DFT results

compound & symmetry & system & measured & method & remark & result \\
\hline
Ag2Ga2STe3 & C2 & neutral Ga vacancy, 32-atom cell, from the pure elements & - & PBEsol & - & ΔEf 2.43 eV \\
FeWMn₆ & Amm2, orthorhombic & - & - & PBEsol+DMFT & - & highest long-lived on-site d-electron moment in the paramagnetic (PM) phase 1.595 Bohr magnetons; largest instantaneous d-electron local moment 2.484 Bohr magnetons \\
Al₂Zn₂MgCa & P3̄m1, trigonal & silver dopant on a zinc site (Ag_Zn), 1-in-12 replacement & - & PBEsol & - & D(E) averaged from about 0.4 eV below to about 0.4 eV above EF 0.396 states/eV per atom \\
Zr₂Si & I4/mcm, tetragonal & nickel dopant on a silicon site (Ni_Si), 1-in-8 replacement & - & PET-OMat-S (machine-learned potential) & - & substitutional energy 1.77 eV \\
Hg3ZnS4 & P-43m & neutral S interstitial, 32-atom cell & - & PBEsol+D3 & - & theoretical HOMO-LUMO gap 0.000 eV \\
NiSe₂V₂O₁₀ & P1̄, triclinic & neutral vacancy on the oxygen sublattice (v_O) (site 5 of 5), 30-atom supercell & - & r2SCAN+rVV10 & - & net spin magnetization integrated over the cell 6 Bohr magnetons; largest local spin magnetic moment μ_spin 1.646 Bohr magnetons \\
Ni₃Ti₃Ge₂Si (101̄0) surface & P6̄2m, hexagonal & 10.7 Å thin film & - & HSE06 & - & WF 3.67 eV \\
CdBaOPo & P6₃mc, hexagonal & - & - & PBEsol & - & conduction-band effective mass 0.10 m_e \\
AgZn₃Cu₂Y₆ & I4mm, tetragonal & - & - & PBEsol & - & transverse sound velocity vt of the polycrystalline aggregate 2.346 km/s; θD^el 280.7 K \\
Rh2Pd & I4/mmm & Cu substituting for Rh, 1 in 18 & - & HSE06 & - & substitutional energy -0.16 eV \\
LaAcS₄ (010) surface & Cm, monoclinic & 10.3 Å thin film & - & PBEsol & - & VBM depth below vacuum 4.77 eV \\
tetragonal SrTiO3 & I4/mcm & W substituting for Sr, 1 in 8 & SrTiO3 (perovskite, I4/mcm): band gap = 3.25 eV (single crystal, 8 K, time-gated photoluminescence) & EV93 & - & theoretical largest energy gap near the Fermi level 1.807 eV; theoretical HOMO-LUMO gap 0.000 eV \\
AlMo & - & thin film exposing the (100) face, ~8 Å thick & - & PBEsol & - & D(E) averaged from about 0.2 eV below to about 0.2 eV above EF 0.887 states/eV per atom \\
PdMo₂V₃ & P4/mmm, tetragonal & niobium dopant on a vanadium site (Nb_V) (next to 4 Mo, 4 Pd and 6 V), 1-in-12 replacement & - & PBEsol & - & D(E) averaged from about 0.4 eV below to about 0.4 eV above EF 0.946 states/eV per atom \\
AlLiSi₂O₆ & C222, orthorhombic & - & - & evGW@r2SCAN & - & theoretical band-gap energy 9.08 eV \\
Mo₈V₂TiHf & Pmm2, orthorhombic & - & - & vdW-DF & doubtful: it includes the strain energy of another functional's geometry & TiV₃Mo₈–Hf₃TiMo₈ mixing energy (P4̄m2 endmembers as reference) 7.592 meV/atom \\
Mo₄WSi₃ (101) surface & I4/mcm, tetragonal & 6.6 Å thin film & - & HSE06 & - & WF 4.38 eV \\
Al₂Ga₄BiScN₈ & Pm, monoclinic & - & - & MACE-MPA-0 (machine-learned potential) & - & incompressibility 137 GPa \\
ZrTa3Al2C2 & P3m1 & - & - & PBEsol & - & elastic constant C33 314.9 GPa; elastic constant C44 144.0 GPa; νH 0.228; polycrystalline longitudinal elastic wave velocity vl 5.908 km/s; transverse sound velocity vt of the polycrystalline aggregate 3.506 km/s; θD^el 471.6 K \\
TaAs & P6₃/mmc, hexagonal & - & - & LDA & - & D(E) averaged from about 0.2 eV below to about 0.2 eV above EF 0.337 states/eV per atom; avg. Fermi velocity vF 3.681 10⁵ m/s \\
WTaO₄ & Cm, monoclinic & two-dimensional (2D) nanosheet, 1 layer thick & - & v2-sregTM & - & D(E) averaged from about 0.2 eV below to about 0.2 eV above EF 0.341 states/eV per atom \\
Ni₃Ge₂ (101̄1) surface & R3̄m, rhombohedral & 8.3 Å thin film & - & PBEsol & - & surface formation energy 1.58 J/m² \\
Pd₄PtMg & Cmmm, orthorhombic & - & - & r2SCAN & - & unit-cell edge length a 3.921 Å; cell parameter along the b axis 11.71 Å; cell length c 3.936 Å \\
NiCo₃Si₈ & C2/m, monoclinic & neutral vacancy on the silicon sublattice (V_Si) (site 4 of 4), 36-atom supercell & - & LDA & - & D(E) averaged from about 0.4 eV below to about 0.4 eV above EF 0.305 states/eV per atom \\